| Crystal | Symmetry | System | Functional | Remark | Result | measured |
|---|---|---|---|---|---|---|
| intermetallic CoPd | P-6m2 | - | TASK | - | density of electronic states g(E) within roughly 0.4 eV on either side of the Fermi level 0.870 states/eV per atom; spin polarization ratio near the Fermi energy -73.83 %; maximum spin magnetic moment on a single atom 2.105 μB | Co0.5Pd0.5 (alloy, Fm-3m): ordered moment 1.97 μB (for Co, magnetic diffuse neutron scattering) |
| intermetallic Sr3Mg2Au4Ga2 | P-3m1 | neutral strontium monovacancy (12-fold site), simulation box of 33 atoms | PBEsol | - | density of electronic states g(E) within roughly 0.4 eV on either side of the Fermi level 0.515 states/eV per atom | - |
| intermetallic Ag3Ga2Al6 | R-3m | neutral nitrogen interstitial, simulation box of 44 atoms | LDA | - | density of electronic states g(E) within roughly 0.4 eV on either side of the Fermi level 0.310 states/eV per atom | - |
| S2Te4Zr3 | P3m1 | zirconium-site hafnium (site 2 of 3), 1 of 12 replaced | r2SCAN+D3(BJ)-ATM | doubtful | density of electronic states g(E) within roughly 0.4 eV on either side of the Fermi level 0.194 states/eV per atom | - |
| Sr2ZrAlO6 | Fm-3m | Mo substituting for Zr, 1 in 4 | rev-vdW-DF2 | - | density of electronic states g(E) within roughly 0.4 eV on either side of the Fermi level 0.317 states/eV per atom | - |
| Pd3Te4 (palladium telluride) | C2/m | tellurium-site selenium (4-fold site), 1 of 16 replaced | r²SCAN | - | density of electronic states g(E) within roughly 0.4 eV on either side of the Fermi level 0.501 states/eV per atom | - |
| purple plague (gold dialuminide) | - | - | SG4 | doubtful | density of electronic states g(E) within roughly 0.4 eV on either side of the Fermi level 0.333 states/eV per atom | - |
| HfTi4Al2C3 (hafnium titanium aluminum carbide) | R-3m | neutral aluminum monovacancy, simulation box of 40 atoms | r²SCAN | - | density of electronic states g(E) within roughly 0.4 eV on either side of the Fermi level 0.383 states/eV per atom | - |
| Zr2Ir6B (zirconium iridium boride) | P4/mmm | - | r2SCAN+SOC | - | density of electronic states g(E) within roughly 0.4 eV on either side of the Fermi level 0.382 states/eV per atom | - |
| ordered Hf3In0.5Al0.5 | P4/mmm | aluminum-site cadmium, 1 of 4 replaced | r2SCAN+rVV10 | - | density of electronic states g(E) within roughly 0.4 eV on either side of the Fermi level 0.765 states/eV per atom | - |
| BaAu3Si (barium gold silicide) | P21/m | silicon-site tin, 1 of 6 replaced | HSE06 | - | density of electronic states g(E) within roughly 0.4 eV on either side of the Fermi level 0.314 states/eV per atom | - |
| tetragonal molybdenum digermanide | - | germanium-site zinc, 1 of 18 replaced | PBEsol | doubtful: the average over energy may be far from the value at the Fermi level itself, and can even change the other way | density of electronic states g(E) within roughly 0.4 eV on either side of the Fermi level 0.316 states/eV per atom | - |
| Sc3Ir2CoSn3 | P-62m | - | r²SCAN | - | density of electronic states g(E) within roughly 0.4 eV on either side of the Fermi level 0.433 states/eV per atom; spin polarization ratio near the Fermi energy -8.92 %; maximum spin magnetic moment on a single atom 0.834 μB | - |
| CuAlTiS4 (copper aluminum titanium sulfide) | Imma | neutral sulfur monovacancy (next to 1 Al, 1 Cu and 2 Ti), simulation box of 28 atoms | PBEsol | - | density of electronic states g(E) within roughly 0.4 eV on either side of the Fermi level 0.360 states/eV per atom | - |
| intermetallic Au2CuIn | I-4m2 | indium-site mercury, 1 of 9 replaced | PBEsol | - | density of electronic states g(E) within roughly 0.4 eV on either side of the Fermi level 0.296 states/eV per atom | - |
| intermetallic Mg4Pd2Ag3 | P-3m1 | magnesium-site cadmium (next to 7 Ag, 4 Mg and 3 Pd), 1 of 16 replaced | PBEsol | - | density of electronic states g(E) within roughly 0.4 eV on either side of the Fermi level 0.343 states/eV per atom | - |
| ordered SnS1.25Te0.75 | P3m1 | - | r2SCAN+D3(BJ) | - | density of electronic states g(E) within roughly 0.4 eV on either side of the Fermi level 0.251 states/eV per atom | - |
| Fe3Te4 (iron telluride) | R-3 | tellurium-site chlorine (3-fold site), 1 of 16 replaced | GAM | - | density of electronic states g(E) within roughly 0.4 eV on either side of the Fermi level 0.842 states/eV per atom; spin polarization ratio near the Fermi energy -22.32 %; net spin magnetic moment per cell 29.71 μB; maximum spin magnetic moment on a single atom 2.754 μB | - |
| UNi2Ge2 (uranium nickel germanide) | I4/mmm | uranium-site yttrium, 1 of 6 replaced | r²SCAN | - | density of electronic states g(E) within roughly 0.4 eV on either side of the Fermi level 0.725 states/eV per atom; spin polarization ratio near the Fermi energy 2.39 %; net spin magnetic moment per cell 2.018 μB; maximum spin magnetic moment on a single atom 2.258 μB | - |
| intermetallic Mg3RhPd2Ga3 | P-62m | magnesium-site indium, 1 of 9 replaced | AM05 | - | density of electronic states g(E) within roughly 0.4 eV on either side of the Fermi level 0.406 states/eV per atom | - |
| TiMnCu4Ga2 | P4/mmm | - | LDA | - | density of electronic states g(E) within roughly 0.4 eV on either side of the Fermi level 0.392 states/eV per atom; spin polarization ratio near the Fermi energy 4.93 %; maximum spin magnetic moment on a single atom 3.392 μB | - |
| Ca2InGaN2 | P4mm | Al substituting for Ga, 1 in 4 | HSE06 | - | density of electronic states g(E) within roughly 0.4 eV on either side of the Fermi level 0.089 states/eV per atom | - |
| Nb2MoRu | Fm-3m | - | LDA | - | density of electronic states g(E) within roughly 0.4 eV on either side of the Fermi level 0.570 states/eV per atom | - |
| intermetallic Ta6Zn7 | R-3m | - | r²SCAN | - | density of electronic states g(E) within roughly 0.4 eV on either side of the Fermi level 0.492 states/eV per atom | - |